Simulation summary

crystal & symmetry & system & experimental value & theory & volume [Å³ per atom] \\
\hline
K2 Se4 Tl1 V1 & I-42m, tetragonal & +2% uniaxial strain along [001] & - & PET-OMat-S+D3(BJ) (machine-learned potential) & 29.7 \\
Hg2 P4 Pb1 Sn1 & I-4, tetragonal & - & - & N12 & 25.7 \\
LiIn2SbTe2 & I-4m2 & - & - & DFT (PBEsol) & 33.1 \\
Al1 C1 N1 Si1 & P3m1, trigonal & +1.5% biaxial strain in the (11-20) plane & - & vdW-DF3-opt1 & 10.7 \\
C2 Nb1 Si1 & R3m, rhombohedral & - & - & r2SCAN meta-GGA & 12.3 \\
Al3 Ga1 P3 Sb1 & Amm2, orthorhombic & - & - & r2SCAN meta-GGA & 22.5 \\
AlB2N3 & Imm2 & -0.5% uniaxial strain along [010] & - & PET-OMAD-S (machine-learned potential) & 7.2 \\
Cs1 La1 S1 Se1 & R3m, rhombohedral & - & - & r2SCANh & 34.6 \\
Ag1 Te1 Tl1 & Pnma, orthorhombic & +0.8% biaxial strain in the (001) plane & unstrained Ag1 Te1 Tl1 (Pnma): volume = 27.63 Å³/atom (diffraction) & DFT (PBEsol) & 26.9 \\
Al1 B1 N2 & R3m, rhombohedral & at 1.5 GPa & - & DFT (PBEsol) & 8.1 \\
Cl2 O2 S1 & Fdd2, orthorhombic & at 2 GPa & - & optB88-vdW & 18.5 \\
La1 Pb3 Pt1 & I4mm, tetragonal & - & - & PET-OMAD-S (machine-learned potential) & 28.1 \\